Simulation summary

formula, space group, system, observed, functional, remark, result
tetragonal Sr₂ScLaIr, "P4/mmm, tetragonal", -, -, DFT (r2SCAN), -, volumetric mass density 4.805 g/cm^3; ⟨d_NN⟩ 3.077 angstrom; unit cell dimension a 5.909 angstrom; cell length c 5.456 angstrom; average nearest-neighbor distance at the 12-coordinate Sc site 4.074 angstrom
MgO, P3m1, +3.6% shear strain between [1-100] and [11-20], "unstrained MgO (cubic, Fm-3m): electronic permittivity = 2.964; unstrained MgO (periclase, Fm-3m): refractive index = 1.74 (visible light)", DFT (r2SCAN), -, lowest ω_opt(Γ) (< 0 if imaginary) 83.57 1/cm; average electronic part of the relative permittivity 2.833; static refractive index n(0) averaged over directions 1.683
tetragonal NBT (NaBiTi₂O₆), "P4mm, tetragonal", -, -, DFT-PBEsol, -, atomic volume 12.2 Å³ per atom
LaCoNiAs2, I-4m2, -3% uniaxial strain along [001], -, hybrid DFT (HSE06), -, calculated E_g 0.00 eV
tetragonal YAlSi, "I4₁md, tetragonal", -, -, DFT (r2SCAN), -, unit cell dimension a 4.108 angstrom; cell length c 14.43 angstrom; volumetric mass density 3.926 g/cm^3; ⟨d_NN⟩ 2.631 angstrom
cubic Nb₃W₅, "Im3̄m, cubic", -, -, DFT (r2SCAN), without LO-TO splitting, highest phonon wavenumber at q = 0 (without LO–TO splitting) 265 1/cm
orthorhombic HfV₂TaC₄, "Pmm2, orthorhombic", -, -, PET-OMAD-S (machine-learned potential), -, Hill shear modulus 164.7 GPa; Young's modulus (Voigt–Reuss–Hill average) 410.8 GPa; ν_H 0.247; longitudinal wave velocity of the polycrystalline aggregate 6.878 km/s; shear sound speed (polycrystalline) 3.984 km/s; elastic-constant Debye temperature T_D 607.2 K
rhombohedral LiPbF₃, "R3m, rhombohedral", -, -, DFT-PBEsol, -, E_form -2.58 eV atom⁻¹
tetragonal B₂PAs, "P4̄m2, tetragonal", -, -, MACE-MPA-0 (machine-learned potential), -, atomic volume 12.7 Å³ per atom
tetragonal HfZrTi₂P₂, "I4mm, tetragonal", -, -, HSE12s, -, atomic volume 16.1 Å³ per atom
beta-molybdenum diboride, -, 10 GPa, "MoB2 (R-3m) at ambient pressure: a = 3.008, c = 20.886 Å (powder, 300 K, X-ray diffraction); MoB2 (rhomb, R-3m) at ambient pressure: density = 7.12 g/cm³", DFT (r2SCAN), -, unit cell dimension a 2.979 angstrom; cell length c 20.71 angstrom; volumetric mass density 7.357 g/cm^3; ⟨d_NN⟩ 1.915 angstrom; shortest B–neighbor distance in the first coordination shell 1.721 angstrom; distance from B to its farthest first-shell neighbor 1.829 angstrom
cubic Rh₃Sn, "Pm3̄m, cubic", -, -, DFT-PBEsol, -, electronic DOS in a window of about ±0.2 eV centered on the Fermi energy 1.075 states/eV per atom; mean Fermi velocity ⟨v_F⟩ 3.196 10⁵ m/s; Hill shear modulus 70.97 GPa; Young's modulus (Voigt–Reuss–Hill average) 193.2 GPa; unscreened plasma energy averaged over polarisation directions 4.958 eV; ρ × λ (directional average) 7.893 10⁻¹⁶ Ω m²
rhombohedral Mn₂CuMoO₆, "R3, rhombohedral", -, -, MACE-MPA-0 (machine-learned potential), without LO-TO splitting, highest phonon wavenumber at q = 0 (without LO–TO splitting) 689 1/cm
orthorhombic TiMoGe₂, "Imm2, orthorhombic", -, -, WC, doubtful: it includes the strain energy of another functional's geometry, E_form -0.20 eV atom⁻¹
β-beryllia, -, [110] axis strained uniaxially by +2%, -, PET-MAD-S 1.6 (machine-learned potential), -, strain energy 3.046 meV atom⁻¹; stress along the uniaxial loading direction (positive for tension) 6.851 GPa
tetragonal Ta₂Pd, "P4/nmm, tetragonal", 2 GPa, -, MS-B86bl, -, electronic DOS in a window of about ±0.2 eV centered on the Fermi energy 0.790 states/eV per atom
hexagonal CaMg₇, "P6̄m2, hexagonal", -, -, hybrid DFT (HSE06), -, calculated E_g 0.00 eV
orthorhombic Ta₂NbMoP₄, "Pmm2, orthorhombic", -, -, DFT-PBEsol, -, atomic volume 15.2 Å³ per atom
Zr4PdHg, P4/mmm, -, -, DFT-PBEsol, without LO-TO splitting, highest phonon wavenumber at q = 0 (without LO–TO splitting) 214 1/cm
rhombohedral Ga₇P₃As₃Sb, "R3m, rhombohedral", [0001] axis strained uniaxially by -1.2%, -, MACE-MPA-0 (machine-learned potential), without LO-TO splitting, highest phonon wavenumber at q = 0 (without LO–TO splitting) 361 1/cm
monoclinic Ti₄Si₃Ge, "Cm, monoclinic", -, -, PET-MAD-S 1.6 (machine-learned potential), -, E_form -0.75 eV atom⁻¹
trigonal TiMnTe₄, "P3̄m1, trigonal", -, -, PBEsol+SOC, -, magnetic moment per atom 0.47 μB per atom
InGa4P3As2, R3m, -, -, r2SCAN+rVV10, -, directionally averaged hole effective mass (harmonic mean) 0.199 m₀
6H-ZnS, P63mc, -, "ZnS (F-43m): formation enthalpy = -205.98 kJ/mol, or -1.0674 eV/atom (298 K, more stable of two crystalline forms)", DFT-PBEsol, -, E_form -0.83 eV atom⁻¹
Al2AsSb, I-42d, +2.4% biaxial strain in the (001) plane, -, DFT (r2SCAN), -, calculated E_g 1.31 eV
TiTaGaC, P-3m1, -3% biaxial strain in the (0001) plane, -, MACE-MPA-0 (machine-learned potential), without LO-TO splitting, highest phonon wavenumber at q = 0 (without LO–TO splitting) 613 1/cm
Y2ZrZn, P4mm, on the lattice of Sc2ZrZn, -, DFT (r2SCAN), doubtful, 300 K lattice-scattering resistivity in the basal plane 108.2 μΩ-cm; phonon resistivity ρ_ph parallel to c at room temperature 169.0 μΩ-cm; electron-phonon coupling parameter 1.671; electron mean free path λ (300 K) 1.182 nm
rhombohedral NaLaSe₂, "R3̄m, rhombohedral", -, -, DFT-PBEsol, -, lowest ω_opt(Γ) (< 0 if imaginary) 109.1 1/cm; average κ_L at room temperature 2.816 W/m-K; lattice thermal conductivity perpendicular to the c axis at room temperature 3.594 W/m-K; lattice contribution to the c-axis thermal conductivity at room temperature 1.260 W/m-K; Tr(κ_L)/3 at room temperature with zero isotopic mass variance 2.849 W/m-K
orthorhombic Mg₂ZnCdPt₂O₈, "Imm2, orthorhombic", -, -, mBJ, -, calculated smallest direct gap 2.394 eV
trigonal Hf₂TiTe₆, "P3̄m1, trigonal", ε_biax = +2% in the (0001) plane, -, rVV10, -, "electronic DOS in a window of about ±0.2 eV centered on the Fermi energy 0.398 states/eV per atom; strain energy 6.519 meV atom⁻¹; average in-plane normal stress (+ tensile, − compressive) 1.646 GPa"
orthorhombic WTa₅C₆, "C222, orthorhombic", -, -, r2SCAN+SOC, -, electronic DOS in a window of about ±0.4 eV centered on the Fermi energy 0.366 states/eV per atom
trigonal Hf₂PtS₆, "P3̄m1, trigonal", [112̄0] axis strained uniaxially by -2%, -, HSE06+D3, -, calculated E_g 1.46 eV